{"compound": "SrCdOsO5", "space_group": "C2/c", "method": "r2SCAN", "calculated least direct gap [eV]": 0.38}
{"compound": "lanthanum fluoroselenide", "space_group": "P6₃/mmc", "method": "HSE06", "calculated least direct gap [eV]": 2.62, "density [g/cm³]": 6.21, "energy above competing phases [meV/atom]": -10, "observed": "band gap 2.81 eV (powder, diffuse reflectance)"}
{"compound": "AgCuB₂Se₄", "space_group": "I4̄", "method": "HSEsol", "calculated least direct gap [eV]": 2.52, "density [g/cm³]": 6.02}
{"compound": "CsNa₂CuO₂", "space_group": "I4/mmm", "method": "HSE06", "calculated least direct gap [eV]": 3.84}
{"compound": "ScIBr2", "space_group": "C2/m", "method": "HSE06", "calculated least direct gap [eV]": 3.72}
{"compound": "Mg₅CdAs₄", "space_group": "P3m1", "method": "r2SCAN+rVV10", "calculated least direct gap [eV]": 1.23}
{"compound": "CaCu₂SiS₄", "space_group": "Pc", "method": "r2SCAN", "calculated least direct gap [eV]": 1.93}
{"compound": "PbAs₂O₆", "space_group": "P3̄1m", "method": "HSE06", "calculated least direct gap [eV]": 4.39, "density [g/cm³]": 6.59, "energy above competing phases [meV/atom]": -62, "observed": "density 6.42 g/cm³ (288 K)"}
{"compound": "BC2N", "space_group": "Pmm2", "method": "r2SCANh", "calculated least direct gap [eV]": 2.89, "density [g/cm³]": 3.48, "energy above competing phases [meV/atom]": 537}
{"compound": "CsK₂Zn₃Sb₃", "space_group": "P6₃/mcm", "method": "HSE06", "calculated least direct gap [eV]": 1.31}
{"compound": "CBr3F", "space_group": "Pnma", "method": "r2SCAN+rVV10", "calculated least direct gap [eV]": 3.58}
{"compound": "LiOH·2H₂O", "space_group": "Ama2", "method": "HSE06", "calculated least direct gap [eV]": 6.62}
{"compound": "thallium monotelluride", "space_group": "P6₃/mmc", "method": "HSE06", "calculated least direct gap [eV]": 1.37}
{"compound": "KBaYF₆", "space_group": "P6̄", "method": "HSE06", "calculated least direct gap [eV]": 9.01, "density [g/cm³]": 4.60}
{"compound": "LiPdRhI₆", "space_group": "Fdd2", "method": "HSE06", "calculated least direct gap [eV]": 1.21}
{"compound": "Mg₂BeH₆", "space_group": "P1̄", "method": "HSE06", "calculated least direct gap [eV]": 4.70}